Computed values

formula & space group & system & observed & functional & remark & result \\
\hline
wurtzite SnC & P63mc & started as wurtzite & - & r2SCAN meta-GGA & - & heat of formation 0.69 eV per atom \\
Zr₂Ni & I4/mcm & external pressure of 6 GPa & Zr2Ni (I4/mcm) at ambient pressure: volume 18.47 Å³/atom (diffraction) & PET-OMAD-S (machine-learned potential) & - & V/N 16.8 A^3/atom \\
InBSbAs & R3m & - & - & GGA-PBE & doubtful & average Fermi velocity 11.15 10⁵ m/s \\
Pb₃Ti₂SnO₉ & Pm & uniaxial strain ∥ [010]: +0.8% & - & GGA-PBE & doubtful & orientationally averaged effective hole mass (harmonic average) 0.688 m₀ \\
CdI2-type HfSe₂ & - & - & band gap 1.1 eV & HSE06 hybrid DFT & - & theoretical bandgap energy 0.93 eV \\
HfTiN & Cmmm & uniaxial strain ∥ [100]: -1.5% & - & optB88-vdW & - & DOS near EF (about ±0.2 eV) 0.461 states/eV per atom; E(ε) − E(0) 3.236 meV atom⁻¹; σ (uniaxial, tension positive) -4.986 GPa \\
Si₄GeSn₃ & Cmm2 & - & - & GGA-PBEsol & - & theoretical bandgap energy 0.00 eV \\
O3-NaCoO2 & R-3m & - & - & GGA-PBE & doubtful & static dielectric constant ε0 11.0 \\
TiGeO4 & Pnc2 & on the lattice of SnGeO4 & - & GGA-PBE & doubtful & orientationally averaged effective hole mass (harmonic average) 2.078 m₀ \\
SnSi₂Ge₃ & Cm & ordered, space group Cm & - & revPBE & - & energy per atom referenced to the Imm2 atomic arrangement 14.83 meV atom⁻¹ \\
CsTlPtCl₃Br₃ & R3m & - & - & DFT-LDA & - & lowest ω_opt(Γ) (< 0 if imaginary) 18.56 cm^-1 \\
Ge₂SeTe & Pmn2₁ & [001]–[010] shear strain: +3.38% & - & r²SCAN+rVV10 & - & theoretical lowest direct band-gap energy E_dir 0.747 eV \\